DFT results

hexagonal Mn3Ge (P63/mmc), (0001) surface plane, 6.2 Å film by SevenNet-l3i5 (machine-learned potential) -> surface energy 1.81 J m-2
rock-salt HfN by PBEsol -> DOS near E_F (about ±0.2 eV) 0.302 states/eV per atom, Fermi-surface average of v_F 10.99 10⁵ m/s
rhombohedral Ti2CN (R-3m), (11-20) surface plane, 9.0 Å film by WC -> DOS near E_F (about ±0.2 eV) 0.435 states/eV per atom
PtTe2, 2D form by HSE06 -> EA 3.94 eV
NbW2CN2 (P3m1), neutral N vacancy (next to 6 W), 24-atom cell by PBE -> average displacement of first-nearest-neighbor atoms away from the defect site -0.018 Å, greatest distance moved by any host atom 0.029 Å
orthorhombic ScTiN2 (Pmmn), V(Ti)^×, 32-atom cell by PBE -> average displacement of first-nearest-neighbor atoms away from the defect site 0.111 Å, greatest distance moved by any host atom 0.146 Å
tetragonal CeRuPO (P4/nmm), (100) surface plane, 6.0 Å film by PBE -> mean nearest-neighbour distance 2.273 Å, geometric slab thickness excluding atomic radii 4.070 Å, minimum atomic pair distance r_min 2.237 Å
rhombohedral PbTiO3 (R3m) by PBE -> atomic volume 12.9 Å³ per atom [expt.: PbTiO3 (P4mm): volume = 12.68 Å³/atom (298 K, diffraction)]
vacancy-ordered double perovskite Rb2PtCl6 by HSE06 -> calculated VBM–CBM gap 3.28 eV
YScAl2N4 (R-3m), (11-20) surface, 4.7 Å film by PBEsol -> surface energy 2.62 J m-2
Ge5SiAsP5 (Cm) by PBE+D3(BJ) -> atomic volume 20.1 Å³ per atom
cubic VMn2Si (Fm-3m), (110) surface plane, 4.0 Å film by CHGNet 0.3.0 (machine-learned potential) -> surface energy 1.49 J m-2
tetragonal ordered Si0.5Sn0.25Ge0.25 (P-4m2), V(Ge)^×, 32-atom cell by PBE -> average displacement of first-nearest-neighbor atoms away from the defect site -0.429 Å, greatest distance moved by any host atom 0.473 Å
hexagonal MnTe (P63/mmc), (11-20) surface plane, 8.3 Å film by LDA (remark: not the ground state) -> calculated VBM–CBM gap 0.00 eV [expt.: MnTe (P63/mmc): band gap = 1.3 eV (roughly, an indirect gap, at liquid-helium temperature, on a bulk sample)]
PbCl2-type ThS2 (Pnma), (001) surface, 8.6 Å film by PBE0 -> EA 3.12 eV
tetragonal RhNiAl2 (P4/mmm), Ni(Rh)^×, 32-atom cell by PBEsol -> DOS near E_F (about ±0.4 eV) 0.435 states/eV per atom